{"compound": "SnAuCo", "space_group": "I4/mmm, no. 139", "method": "DFT (PBEsol)", "cell volume per atom [Å3/atom]": 16.7}
{"compound": "CrAl2", "space_group": "Pnma", "system": "spins ferromagnetic", "method": "DFT (PBEsol)", "cell volume per atom [Å3/atom]": 13.8}
{"compound": "NbLu2YO7", "space_group": "Cmcm, no. 63", "method": "DFT (PBEsol)", "cell volume per atom [Å3/atom]": 12.5}
{"compound": "AlAsSSe3", "space_group": "P1, no. 1", "method": "PET-MAD-S 1.6 (machine-learned potential)", "cell volume per atom [Å3/atom]": 26.9}
{"compound": "Sr2CuO2Cl2", "space_group": "I4/mmm", "method": "DFT-LDA", "cell volume per atom [Å3/atom]": 16.4, "measured": "volume = 17.63 Å³/atom (diffraction)"}
{"compound": "Ni2Cu6Ta", "space_group": "C2/m, no. 12", "method": "DFT (PBEsol)", "cell volume per atom [Å3/atom]": 11.8}
{"compound": "Pt3TaSe8", "space_group": "C2/m, no. 12", "method": "rVV10", "cell volume per atom [Å3/atom]": 22.8}
{"compound": "ZnLaSc4", "space_group": "Pmma, no. 51", "method": "PET-OMAD-S (machine-learned potential)", "cell volume per atom [Å3/atom]": 24.7}
{"compound": "SnS2 (stannic sulfide)", "space_group": "P21/c, no. 14", "system": "-1% biaxial strain in the (100) plane", "method": "rev-vdW-DF2", "cell volume per atom [Å3/atom]": 26.6}
{"compound": "C2H6Zn", "space_group": "P21/c, no. 14", "system": "at 1 GPa", "method": "r2SCAN+D3(BJ)", "cell volume per atom [Å3/atom]": 8.6}
{"compound": "Ca3CuN2O", "space_group": "P4/mmm", "system": "+3% uniaxial strain along [001]", "method": "HSE12s", "cell volume per atom [Å3/atom]": 15.1}
{"compound": "GaW4GeC2", "space_group": "P-6m2, no. 187", "method": "MACE-MPA-0 (machine-learned potential)", "cell volume per atom [Å3/atom]": 13.0}
{"compound": "C14H12N2O4", "space_group": "P-1, no. 2", "system": "+0.8% biaxial strain in the (001) plane", "method": "PET-OMAD-S+D3(BJ) (machine-learned potential)", "cell volume per atom [Å3/atom]": 9.0, "measured": "unstrained C14H12N2O4 (P-1): volume = 9.58 Å³/atom (150 K, diffraction)"}
{"compound": "LaAg2Si2", "space_group": "I4/mmm", "method": "SCAN+rVV10", "cell volume per atom [Å3/atom]": 19.3, "measured": "volume = 19.63 Å³/atom (diffraction)"}
{"compound": "Fe2Sb3", "space_group": "R-3c, no. 167", "system": "+1.5% biaxial strain in the (0001) plane", "method": "SevenNet-0 (machine-learned potential)", "remark": "doubtful: it relaxed to a cell whose proportions differ from the given one's by over 8%", "cell volume per atom [Å3/atom]": 20.0}
{"compound": "Al2In3P2N2As", "space_group": "Pm, no. 6", "method": "SG4", "cell volume per atom [Å3/atom]": 19.2}